Task: estimate the RPBE result for ZnAl2ZrN4 (Pm) (remark: doubtful).
Answer: direction-averaged hole mass mh (harmonic mean) 2.337 m_e

Task: estimate the rev-vdW-DF2 result for Nb2Si6C5Ge3 (P3m1).
Answer: density of states within about 0.4 eV of the Fermi energy 0.299 states/eV per atom

Task: estimate the DFT (PBEsol) result for Mo5RuAl2 (P-4m2) (-1.6% biaxial strain in the (110) plane) (remark: doubtful).
Answer: density of states within about 0.2 eV of the Fermi energy 0.579 states/eV per atom

Q: What does r2SCAN meta-GGA give for hexagonal close-packed Nb?
A: The density of states within about 0.2 eV of the Fermi energy is 1.313 states/eV per atom and the mean carrier speed at the Fermi energy is 4.984 10⁵ m/s.

Task: estimate the DFT (PBEsol) result for monoclinic Al4Cu3LiO8 (C2, monoclinic).
Answer: unit-cell edge length a 7.450 Å, b-axis lattice constant 7.562 Å, unit-cell parameter c 6.394 Å, calculated density 3.997 g/cm³, mean nearest-neighbour (NN) spacing 1.805 Å and interaxial angle β in the conventional cell 90.09 degrees

Task: estimate the DFT-LDA result for bcc Fe (Im-3m).
Answer: density of states within about 0.2 eV of the Fermi energy 1.018 states/eV per atom, mean carrier speed at the Fermi energy 4.124 10⁵ m/s, spin polarization near EF 37.41 % and largest on-site spin moment 2.042 Bohr magnetons
Measurements on Fe (Im-3m) find an ordered moment of 2.2 μB (bcc, for Fe, 0 K, neutron diffraction).

Task: estimate the DFT (PBE) result for δ-TiH2 (Fm-3m, cubic) (remark: doubtful: the cell is unstable against strain in DFT).
Answer: elastic constant C11 120.1 GPa, elastic constant C12 150.9 GPa and elastic constant C44 -15.66 GPa

Task: estimate the DFT (PBE) result for cubic C (Ia-3, cubic).
Answer: atomic volume 6 A^3/atom
Experiment gives C (Fd-3m) a volume of 5.67 Å³/atom (313 K, diffraction).

Q: What does r2SCAN meta-GGA give for monoclinic NiMo2RbO7 (P2/c, monoclinic)?
A: The magnetic moment per atom is 0.3 μB per atom.

Q: What does r2SCAN meta-GGA give for orthorhombic Co2Fe2Mn (Fmmm, orthorhombic)?
A: The magnetic moment per atom is 2.4 μB per atom.

Q: What does HSE06 hybrid DFT give for trigonal AlGa2As3 (P3m1, trigonal)?
A: The calculated minimum direct band gap is 1.682 eV.

Task: estimate the HSE06@PBE result for a freestanding sheet of BP.
Answer: E_vac − E_VBM 5.3 eV